First-principles data

r²SCAN predicts that CsNiO2 (Cmce, No. 64) has an energy of formation of -1.26 eV/atom.
r²SCAN predicts that Co6B (P4/nbm, No. 125) has a density of 8.72 g/cm³, an energy above competing phases of 33 meV/atom, a cohesive energy of 4.98 eV/atom and a states at Fermi level of 0.60 per eV per atom.
HSE06 predicts that MnRuO4 (I41md, No. 109) has a mean altermagnetic splitting in HSE06 of 0.145 eV.
r2SCAN+rVV10 gives FePb2Sb (P-1, No. 2) a density of 8.83 g/cm³, an energy above competing phases of 59 meV/atom, a cohesive energy of 3.45 eV/atom and a states at Fermi level of 0.37 per eV per atom.
r²SCAN predicts that GdIn3O6 (Ibca, No. 73) has a volume of 13.8 Å³/atom.
r2SCAN+rVV10 gives AlSn2Bi (P-3) a net moment of 0.00 μB/atom.
diffusion Monte Carlo on cohesion (with LDA's fixed nodes) gives Be3As2 (I-42d) a cohesive energy by diffusion Monte Carlo of 3.31 eV per atom.
Experiment gives Ag2SeO3 (P21/c) a volume of 14.53 Å³/atom (diffraction) and a formation enthalpy of -365.44 kJ/mol. the learned potential PET-MAD, at its own relaxed structure and not DFT's gives silver(I) selenite (P-1, No. 2) a volume in a learned potential, at its own relaxed structure of 15.47 Å³ per atom, a formation energy in a learned potential, at its own relaxed structures of -0.523 eV per atom and an energy above rivals in a learned potential, at its own relaxed structures of 33 meV per atom.
r2SCAN+rVV10 predicts that Pb2F3 (Im-3m, No. 229) has a volume of 18.8 Å³/atom.
G₀W₀@r2SCAN predicts that lithium orthophosphate (I-42m, No. 121) has a calculated excess of the least direct gap over the band gap by G0W0, before the exciton of 0.62 eV.
AMSET (on r2SCAN's bands) gives AgZn2InSe4 (Pmn21) (light: sun, lifetime: 1, gap: HSE06, bands: semilocal) a mobility of electrons in the cell of 626.0 cm²/(V s) and a mobility of holes in the cell of 31.2 cm²/(V s).
r²SCAN gives Ba2CuO2(BO3) (C2/m, No. 12) a volume of 16.4 Å³/atom.